First-principles data

NbSeS (space group C2/m) / r2SCAN+rVV10 (remark: doubtful: it includes the strain energy of another functional's geometry) / formation energy per atom: -1.1 eV/atom
HfFeIr2Co2Al2 (space group P-4m2) / MACE-MPA-0 (machine-learned potential) / G_VRH: 72.12 GPa / E_VRH: 194.1 GPa / single-crystal elastic constant C11: 330.5 GPa / single-crystal elastic constant C12: 106.0 GPa / single-crystal elastic constant C13: 193.7 GPa / single-crystal elastic constant C33: 235.7 GPa
LaYScGaC (space group Pmm2), (2+2) SL / OFR2 / DOS within ~0.4 eV of EF: 0.476 states/eV per atom
TiSnS4 (space group P-4m2), (2+2) SL / DFT-PBEsol / atomic volume: 21 Å³ per atom
NiAl2 (space group Fm-3m) / DFT-r2SCAN / νH: 0.294 / vL (polycrystal): 6.921 km s⁻¹ / speed of sound (shear waves, polycrystal): 3.739 km s⁻¹ / elastic Debye temperature θD: 505.0 K
Sr2AlInBi4 (space group P4/mmm), (1+1) SL / HISS+SOC / atomic volume: 31 Å³ per atom
V2Ni3Pd3 (space group Pmmn), (2+2) SL / BEEF-vdW / computed Eg: 0.0 eV
Fe3Co2Ir2Cu (space group P4mm), (1+1) SL / r2SCAN+SOC / computed Eg: 0.0 eV
Hf2ZrTiC2Si2 (space group Pm), (1+1) SL / DFT-r2SCAN / mean nearest-neighbour (NN) distance of titanium for a coordination number of 2: 2.184 Å / mean nearest-neighbour (NN) distance of zirconium for a coordination number of 2: 2.305 Å
Ti2MoCo (space group P4/mmm) / MACE-MPA-0 (machine-learned potential) / single-crystal elastic constant C44: 34.14 GPa / maximum zone-centre phonon frequency ω_max of the modelled cell: 279.0 cm-1 / νH: 0.383 / vL (polycrystal): 5.465 km s⁻¹ / speed of sound (shear waves, polycrystal): 2.383 km s⁻¹ / elastic Debye temperature θD: 328.8 K
SrCaIr2O6 (space group C2/m), (2+2) SL / DFT-r2SCAN / mean nearest-neighbour (NN) distance of calcium for a coordination number of 8: 2.461 Å / mean nearest-neighbour (NN) distance of strontium for a coordination number of 8: 2.541 Å
Po3Bi2, sheet / TM / VBM depth below vacuum: 4.9 eV
Sr4RhAu (space group P4/mmm), 1 + 1 superlattice / DFT-HSE06 / DOS within ~0.4 eV of EF: 0.327 states/eV per atom
AlAg (space group P-6m2), (1+1) SL / PET-MAD-S 1.6 (machine-learned potential) / atomic volume: 17 Å³ per atom [measured: AlAg (R-3m): volume 17.18 Å³/atom (diffraction)]
AgIn3As2Se2 (space group P-4m2) / r2SCAN+rVV10 (remark: doubtful: it includes the strain energy of another functional's geometry) / formation energy per atom: -0.4 eV/atom
ScInN2 (space group P-421m), (2+2) SL / DFT-PBEsol / optical transition energy (median): 5.468 eV
AlSb (space group P42/mnm) / DFT-HSE06 / energy at which optical absorption first reaches 10 per micrometre: 2.756 eV / reflectance (589 nm): 30.82 % / refractive index at a wavelength of 589 nm: 3.496 / Im(ñ) at 589 nm: 0.035 / refractive index at a wavelength of 193 nm: 1.001 / Im(ñ) at 193 nm: 2.608 [measured: AlSb (cubic, F-43m): refractive index 3.3 (at 1058 nm)]
CoCuPtAl2 (space group Pmm2), (1+1) SL / v2-sregTM / DOS within ~0.4 eV of EF: 0.521 states/eV per atom
HfSiO4 (space group I41/amd) / MACE-MPA-0 (machine-learned potential) / atomic volume: 11 Å³ per atom [measured: volume 10.73 Å³/atom (diffraction)]
CsKCAs2 (space group C2/m), 2 + 2 superlattice / DFT-r2SCAN / atomic volume: 37 Å³ per atom
Co2Ni2SnSi (space group Pmc21), (1+1) SL / DFT-r2SCAN (remark: doubtful: it includes the strain energy of another functional's geometry) / formation energy per atom: -0.1 eV/atom
bcc Au / TPSS / atomic volume: 17 Å³ per atom [measured: Au (Fm-3m): volume 16.96 Å³/atom (diffraction)]
HfFeIrAl (space group F-43m) / PET-OMat-S (machine-learned potential) / formation energy per atom: -0.7 eV/atom
CaTlSCl, sheet, two layers, parallel, Tl over Ca / rev-vdW-DF2 (remark: doubtful) / VBM depth below vacuum: 7.1 eV